First-principles data

Substitutional As on the Si site (3-fold site) in monoclinic Hf3Ni2Si4 (#12) (sublattice concentration 1/12) was studied in vdW-DF3-opt2 (remark: doubtful: it includes the strain energy of another functional's geometry), where its energy of substitution equals 0.9 eV.
orthorhombic KP (#19) was studied in r²SCAN, where its unit-cell parameter a equals 6.032 Å, its b-axis lattice constant equals 6.533 Å, its c lattice constant equals 11.33 Å, its D_calc equals 2.085 g/cm3, its ⟨d_NN⟩ equals 2.725 Å and its minimum distance between any two atoms equals 2.246 Å. In experiments on it, a = 6.016, b = 6.5, c = 11.288 Å (diffraction, on the paper's own axes).
The (100) surface of tetragonal Ba3LaO4 (#139) (film 5.4 angstroms in thickness) was studied in r²SCAN, where its ⟨d_NN⟩ equals 2.419 Å, its film thickness (nucleus to nucleus) equals 3.144 Å and its minimum distance between any two atoms equals 2.200 Å.
The (100) surface of MgNiO3 (Pnma) (7.7 Å film) was studied in GGA-PBEsol, where its calculated E_g equals 0.0 eV.
The (100) surface of orthorhombic CdS2Zn (#31) (film 5.9 angstroms in thickness) was studied in vdW-DF-C09, where its calculated E_g equals 2.4 eV.
The (0001) surface of rhombohedral Ag2Au2Mg3 (#166) (film 13.4 angstroms in thickness) was studied in HISS (remark: doubtful), where its electronic density of states near the Fermi level (within about 0.2 eV) equals 0.227 states/eV per atom.
Within r²SCAN, the (100) surface of tetragonal GeIr2LaSi (#107) (film 12.4 angstroms in thickness) is found to have a surface formation energy of 1.6 J/m^2.
Substitutional Bi on the Ni site in tetragonal NiRh2S4 (#141) (sublattice concentration 1/4) was studied in MACE-MPA-0 (machine-learned potential), where its energy of substitution equals 1.5 eV.
A neutral La vacancy defect in tetragonal BaBiLa (#139) (simulation box of 30 atoms) was studied in GGA-PBEsol, where its electronic density of states near the Fermi level (within about 0.4 eV) equals 1.077 states/eV per atom.
The (010) surface of monoclinic Mo8Ti (#12) (film 6.6 angstroms in thickness) was studied in HSE, where its electronic density of states near the Fermi level (within about 0.2 eV) equals 0.766 states/eV per atom.
CrMo3C2N2 (P3m1) was studied in r²SCAN, where its calculated E_g equals 0.0 eV.
Within LDA, monoclinic CuSScSe (#8) (remark: doubtful) is found to have an average electron effective mass of 0.70 mₑ.
Within rigid-ion Morse (force field), cubic BaCa3O4 (#221) is found to have a Hill shear modulus of 48.29 GPa, a Hill-averaged Young's modulus of 122.5 GPa, a ν_H of 0.269, a polycrystalline longitudinal elastic wave velocity v_l of 5.962 km/s, a S-wave velocity of the polycrystalline material of 3.354 km/s and a θ_D from elastic constants of 445.1 K.
Neutral antisite Nb on the Ti sublattice (site 1 of 3) in tetragonal NbRu6Ta2Ti3 (#99) (24-atom cell, chemical potentials of the pure elements) was studied in HSE (remark: doubtful: it includes the strain energy of another functional's geometry), where its formation energy E_f equals 1.6 eV.
Within HSE, CuAl8 (I4/mmm) is found to have a calculated E_g of 0.0 eV.
Within BLYP, a neutral Sc vacancy (next to 10 Al, 2 Sc and 2 Zn) in Sc2ZnAl3 (Pmm2) (36-atom cell) is found to have an electronic density of states near the Fermi level (within about 0.4 eV) of 0.558 states/eV per atom.
Within r2SCAN+rVV10, the (11-20) surface of rhombohedral CoNi4Pt2 (#160) (film 5.2 angstroms in thickness) is found to have an electronic density of states near the Fermi level (within about 0.2 eV) of 0.801 states/eV per atom, a spin polarisation near the Fermi level of -53.02 % and a maximum atom-resolved spin moment of 2.161 Bohr magnetons.
Within HSE, tetragonal AgCuGeHgSe4 (#82) is found to have a calculated maximum bandgap in the neighbourhood of the Fermi energy of 0.408 eV and a calculated E_LUMO − E_HOMO of 0.408 eV.
cubic RaTe (#225) was studied in HSE, where its unit-cell parameter a equals 7.236 Å, its D_calc equals 6.201 g/cm3, its ⟨d_NN⟩ equals 3.618 Å and its minimum distance between any two atoms equals 3.618 Å.
The (101) surface of Ti5Sb3 (I4/mcm) (9.6 Å film) was studied in LDA, where its workfunction equals 4.0 eV.
Within r²SCAN, a neutral As vacancy defect (next to 3 Ga and 1 In) in trigonal As2Ga3InN2 (#156) (simulation box of 32 atoms) (remark: doubtful) is found to have a total spin moment per cell of 0.222 Bohr magnetons and a maximum atom-resolved spin moment of 0.023 Bohr magnetons.
tetragonal As2Ga2InSb (#119) was studied in HSE12, where its calculated minimum direct band gap equals 0.667 eV and its hole conductivity effective mass (directional harmonic mean) equals 0.098 mₑ.
Within OFR2, cubic Ba2O6SnY (#225) is found to have a formation energy per atom of -2.6 eV atom⁻¹.
The (100) surface of HfTi2Si2 (P4/mbm) (3.4 Å film) was studied in r2SCAN+SOC, where its workfunction equals 4.0 eV.